Calculated properties

Q: What does r2SCAN0 give for a neutral vacancy on the Se sublattice (VSe) (site 3 of 3) in monoclinic PbCd5S3Se3 (space group No. 8) (calculated in a cell of 36 atoms)?
A: The calculated width of the largest electronic gap close to EF is 2.613 eV and the calculated energy of the lowest unoccupied state relative to the highest occupied state is 2.613 eV.

Q: What does r2SCAN give for Hf substituting for Bi in BiBO3 (space group P21/c) (1 in 8)?
A: The calculated width of the largest electronic gap close to EF is 1.994 eV and the calculated energy of the lowest unoccupied state relative to the highest occupied state is 1.179 eV.

Q: What does PBEsol+D3(BJ) give for monoclinic Sr2Bi2O2Se3 (space group No. 12)?
A: The calculated width of the largest electronic gap close to EF is 1.129 eV and the calculated energy of the lowest unoccupied state relative to the highest occupied state is 1.129 eV.

Task: estimate the optB88-vdW result for a neutral vacancy on the H sublattice (VH) (site 1 of 2) in orthorhombic ZnP2O4H4 (space group No. 51) (calculated in a cell of 44 atoms) (remark: doubtful).
Answer: calculated width of the largest electronic gap close to EF 1.877 eV

Task: estimate the MS-PBEl result for a Cl-on-Si substitution (ClSi) in cubic Mg2Si (space group No. 225) (on 1 of 16 sublattice sites) (remark: doubtful).
Answer: calculated width of the largest electronic gap close to EF 0.231 eV
In the lab, undoped Mg2Si (antifluorite, Fm-3m) shows a band gap of 0.77 eV (0 K).

Q: What does HISS give for a Ga-on-In substitution (GaIn) (site 3 of 3) in monoclinic InAlSb2 (space group No. 6) (on 1 of 12 sublattice sites)?
A: The calculated width of the largest electronic gap close to EF is 1.660 eV and the calculated energy of the lowest unoccupied state relative to the highest occupied state is 1.660 eV.

Q: What does r2SCAN give for SrSnO3 (space group P21/m)?
A: The calculated width of the largest electronic gap close to EF is 2.835 eV and the calculated energy of the lowest unoccupied state relative to the highest occupied state is 2.835 eV.
Experiment gives SrSnO3 (Pnma) a band gap of 4.1 eV.

Q: What does SCAN+rVV10 give for InAl2P3 (space group P3m1)?
A: The calculated width of the largest electronic gap close to EF is 1.525 eV and the calculated energy of the lowest unoccupied state relative to the highest occupied state is 1.525 eV.

Task: estimate the DD-RSH-CAM result for a neutral Fe vacancy in FeAsO4 (space group C2) (24-atom cell) (remark: doubtful).
Answer: calculated width of the largest electronic gap close to EF 3.744 eV

Task: estimate the HISS result for a Fe-on-Ga substitution (FeGa) in chalcopyrite AgGaS2 (space group No. 122) (on 1 of 8 sublattice sites).
Answer: calculated width of the largest electronic gap close to EF 2.293 eV, calculated energy of the lowest unoccupied state relative to the highest occupied state 2.293 eV, M_tot per cell 5 μ_B and maximum local spin moment 3.966 μ_B
Experimentally, undoped AgGaS2 (I-42d) has a band gap of 2.76 eV (298 K).

Q: What does HISS give for an I-on-At substitution (IAt) (site 3 of 3) in monoclinic TaAt4 (space group No. 12) (on 1 of 24 sublattice sites)?
A: The calculated width of the largest electronic gap close to EF is 0.958 eV and the calculated energy of the lowest unoccupied state relative to the highest occupied state is 0.958 eV.

Q: What does HSE06 give for Cd2Hg3ZnS6 (space group P3m1)?
A: The calculated width of the largest electronic gap close to EF is 1.138 eV and the calculated energy of the lowest unoccupied state relative to the highest occupied state is 1.138 eV.

Task: estimate the HSE06 result for neutral F at an interstitial site (F(i)) in orthorhombic RbBeCl3 (space group No. 36) (calculated in a cell of 30 atoms).
Answer: calculated width of the largest electronic gap close to EF 4.609 eV, calculated energy of the lowest unoccupied state relative to the highest occupied state 2.215 eV, M_tot per cell 1 μ_B and maximum local spin moment 0.408 μ_B

Task: estimate the TASK result for tetragonal K3FeO2 (space group No. 92).
Answer: calculated width of the largest electronic gap close to EF 1.916 eV and calculated energy of the lowest unoccupied state relative to the highest occupied state 1.916 eV

Task: estimate the PBEsol result for Cu substituting for Ge in ZnGeO3 (space group Pnma) (1 in 8).
Answer: calculated width of the largest electronic gap close to EF 1.419 eV and calculated energy of the lowest unoccupied state relative to the highest occupied state 0.158 eV

Q: What does SCAN give for a Ga-on-In substitution (GaIn) in cubic spinel CdIn2O4 (25% Ga doping)?
A: The calculated width of the largest electronic gap close to EF is 1.513 eV and the calculated energy of the lowest unoccupied state relative to the highest occupied state is 1.513 eV.

Q: What does r2SCANh give for a Sr-on-Ba substitution (SrBa) in rhombohedral Ba2TlNbO6 (space group No. 148) (on 1 of 8 sublattice sites)?
A: The calculated width of the largest electronic gap close to EF is 3.514 eV and the calculated energy of the lowest unoccupied state relative to the highest occupied state is 3.514 eV.

Task: estimate the HSE06+D3(BJ) result for monoclinic Sn2Pt2S5Se3 (space group No. 6).
Answer: calculated width of the largest electronic gap close to EF 1.124 eV and calculated energy of the lowest unoccupied state relative to the highest occupied state 1.124 eV

Task: estimate the B1WC result for tetragonal SrCuF4 (space group No. 140) (remark: doubtful).
Answer: calculated width of the largest electronic gap close to EF 4.116 eV

Q: What does v2-sregTM give for tetragonal NaCdSb (space group No. 129)?
A: The calculated width of the largest electronic gap close to EF is 0.445 eV and the calculated energy of the lowest unoccupied state relative to the highest occupied state is 0.445 eV.

Q: What does PBEsol give for a Ba-on-Y substitution (BaY) in β-Y2Si2O7 (on 1 of 6 sublattice sites)?
A: The calculated width of the largest electronic gap close to EF is 4.803 eV and the calculated energy of the lowest unoccupied state relative to the highest occupied state is 0.000 eV.

Q: What does PBEsol give for In substituting for Sr in Sr3ScRhO6 (space group R-3c) (1 in 12)?
A: The calculated width of the largest electronic gap close to EF is 1.462 eV and the calculated energy of the lowest unoccupied state relative to the highest occupied state is 0.000 eV.

Q: What does HSE06 give for an Ag-on-Zn substitution (AgZn) (next to 4 Te) in orthorhombic Zn3STe2 (space group No. 21) (on 1 of 12 sublattice sites)?
A: The calculated width of the largest electronic gap close to EF is 0.611 eV and the calculated energy of the lowest unoccupied state relative to the highest occupied state is 0.000 eV.

Q: What does MS1 give for Ra2FeTaO6 (space group Fm-3m) (remark: not the ground state)?
A: The calculated width of the largest electronic gap close to EF is 1.120 eV and the calculated energy of the lowest unoccupied state relative to the highest occupied state is 1.120 eV.